| Compound | Symmetry | System | Method | Result | experiment |
|---|---|---|---|---|---|
| FeB | Pnma | -2% biaxial strain in the (010) plane | DFT (PBEsol) | cell volume per atom 7.6 Å³/atom | unstrained FeB (Pnma): volume 8.23 Å³/atom (300 K, diffraction) |
| CdTe | - | at 4 GPa | DFT (PBE) | CBM effective mass 0.07 m_e | CdTe (F-43m) at ambient pressure: electron mass 0.11 m_e (298 K) |